Computed values

alpha-Al, +0.8% (111) biaxial strain
functional: PBEsol
cell volume per atom: 16.3 Å3/atom
observed: unstrained Al (Fm-3m): volume 16.60 Å³/atom (diffraction)

tetragonal In (No. 139)
functional: PET-OMat-S (machine-learned potential)
cell volume per atom: 27.5 Å3/atom
observed: volume 26.14 Å³/atom (diffraction)

zircon LuVO4, at a pressure of 9 GPa
functional: PBEsol
Hill shear modulus: 57.36 GPa
Young's modulus E in the Hill approximation: 156.4 GPa
elastic constant C11: 341.8 GPa
elastic constant C12: 89.18 GPa
elastic constant C13: 121.2 GPa

blue gold (AuIn2)
functional: r2SCAN
ΔE_f: -0.31 eV/atom
observed: formation enthalpy -18 kcal/mol, or -0.26 eV/atom (298.15 K)

rhombohedral CdZnO2 (No. 160)
functional: PET-OMAD-S (machine-learned potential)
Hill shear modulus: 25.46 GPa
Young's modulus E in the Hill approximation: 71.17 GPa
elastic constant C11: 148.7 GPa
elastic constant C12: 88.33 GPa
elastic constant C13: 93.38 GPa
elastic constant C33: 211.3 GPa

β-BeO
functional: HSEsol
computed minimum direct band gap: 9.007 eV
observed: BeO (P63mc): band gap 10.5 eV (300 K, average over anisotropy)

zinc-blende GaP, at a pressure of 0.5 GPa
functional: r2SCAN
m_h* (harmonic average over directions): 0.226 m0
observed: GaP (F-43m) at ambient pressure: hole mass 0.67 m_e (300 K)

tetragonal LaRhSi3 (No. 107)
functional: MACE-MPA-0 (machine-learned potential)
cell volume per atom: 18.3 Å3/atom

chalcopyrite CdGeAs2 (No. 122)
functional: PBEsol
Hill shear modulus: 28.72 GPa
Young's modulus E in the Hill approximation: 74.45 GPa
elastic constant C11: 89.12 GPa
elastic constant C12: 47.59 GPa
elastic constant C13: 48.65 GPa
elastic constant C33: 79.99 GPa
observed: shear modulus 28 GPa, Young's modulus 76.2 GPa, C11 94.5 GPa (tetragonal, single crystal, 298 K), C12 60.5 GPa (single crystal), C13 59.7 GPa (tetragonal, single crystal, 298 K), C33 83.4 GPa (chalcopyrite, single crystal, 290 K, ultrasonic wave velocity)

hexagonal Hf3ZrN4 (No. 187)
functional: SevenNet-0 (machine-learned potential)
Hill shear modulus: 107.6 GPa
Young's modulus E in the Hill approximation: 284.5 GPa
elastic constant C11: 392.9 GPa
elastic constant C12: 197.1 GPa
elastic constant C13: 182.0 GPa
elastic constant C33: 500.0 GPa

tetragonal YB2C2 (No. 127)
functional: LDA
ΔE_f: -0.53 eV/atom

orthorhombic CuAl2 (No. 63)
functional: PBE
computed energy band gap: 0.00 eV
observed: CuAl2 (CuAl2 type, I4/mcm): band gap 0 eV (a metal, no gap)

NaNCO (R3m), -0.75% biaxial strain in the (0001) plane
functional: WC
computed energy band gap: 4.53 eV

L12 YPt3 (No. 221), -1% (001) biaxial strain
functional: PBEsol
intrinsic resistivity at 300 K: 13.9 μΩ-cm

wurtzite BP, -1% (0001) biaxial strain
functional: PBEsol
remark: without LO-TO splitting
ω_max(Γ): 827 cm^-1
observed: unstrained BP (zinc blende, F-43m): highest zone-centre phonon 794 cm⁻¹ (300 K, Raman scattering)

cubic SrHg (No. 221)
functional: LDA
cell volume per atom: 28.6 Å3/atom
observed: volume 30.16 Å³/atom (diffraction)

trigonal CaGaSiH (No. 156)
functional: PBEsol
Hill shear modulus: 45.41 GPa
Young's modulus E in the Hill approximation: 108.5 GPa
elastic constant C11: 164.2 GPa
elastic constant C12: 45.88 GPa
elastic constant C13: 24.23 GPa
elastic constant C33: 69.45 GPa

tetragonal MgZnO2 (No. 123), +2.4% (110) biaxial strain
functional: PET-MAD-S 1.6 (machine-learned potential)
E(ε) − E(0): 8.896 meV atom⁻¹
mean in-plane normal stress in the tension-positive convention: 5.865 GPa

cubic Pd (No. 225), +0.75% (001) biaxial strain
functional: WC
computed energy band gap: 0.00 eV
observed: unstrained Pd (Fm-3m): band gap 0 eV (a metal, no gap)

LiPd (P-6m2)
functional: PBE
cell volume per atom: 14.1 Å3/atom
observed: volume 13.70 Å³/atom (diffraction)

KCdSb (P4/nmm)
functional: LDA
cell volume per atom: 29.5 Å3/atom

rhombohedral HgZnSTe (No. 160)
functional: PET-OMat-S (machine-learned potential)
ΔE_f: -0.35 eV/atom

cubic LiPd2Sn (No. 225), lattice parameters set to ScPd2Sn values
functional: PBEsol
near-Fermi-level density of states (DOS, window half-width ≈ 0.2 eV): 0.445 states/eV per atom
Fermi-surface average of v_F: 7.984 10⁵ m/s

LaAuGe (P63mc), at 1 GPa
functional: PBEsol
remark: doubtful
near-Fermi-level density of states (DOS, window half-width ≈ 0.2 eV): 0.168 states/eV per atom

cubic NaI (No. 225), at a pressure of 2 GPa
functional: PBE
cell volume per atom: 31.4 Å3/atom
observed: NaI (Fm-3m) at ambient pressure: volume 33.90 Å³/atom (diffraction)

hexagonal diamond Si (No. 194)
functional: PBEsol
longitudinal wave speed c_L in a polycrystal: 8.659 km s⁻¹
speed of sound (shear waves, polycrystal): 5.097 km s⁻¹
Debye temperature from elastic constants: 619.0 K
observed: Si (Fd-3m): transverse speed of sound 5.34 km/s, Debye temperature 640 K; Si (cubic, Fd-3m): longitudinal speed of sound 9 km/s

trigonal AgCuTi2 (No. 156)
functional: SevenNet-0 (machine-learned potential)
bulk elastic modulus: 109 GPa

tetragonal HfZrV2N4 (No. 123)
functional: MACE-MPA-0 (machine-learned potential)
bulk elastic modulus: 234 GPa

rock-salt RbI (No. 225)
functional: LDA
cell volume per atom: 44.8 Å3/atom
observed: volume 49.47 Å³/atom (diffraction)

NaN3 (R-3m), +0.8% biaxial strain in the (0001) plane
functional: r2SCAN+rVV10
cell volume per atom: 14.0 Å3/atom

hexagonal PtRhCu6 (No. 187)
functional: MACE-MPA-0 (machine-learned potential)
elastic constant C44: 40.39 GPa
Poisson's ratio (Hill): 0.359
longitudinal wave speed c_L in a polycrystal: 4.427 km s⁻¹
speed of sound (shear waves, polycrystal): 2.077 km s⁻¹
Debye temperature from elastic constants: 297.6 K

IrRhAl2 (P3m1)
functional: PBEsol
lowest Γ-point phonon frequency excluding acoustic modes (imaginary reported as negative): 65.18 cm^-1
phonon-limited in-plane resistivity ρ_ab at 300 K: 11.64 μΩ-cm
e-ph resistivity at 300 K (I ∥ c): 39.24 μΩ-cm
λ_ep: 0.435
electronic mean free path ℓ at 300 K: 6.294 nm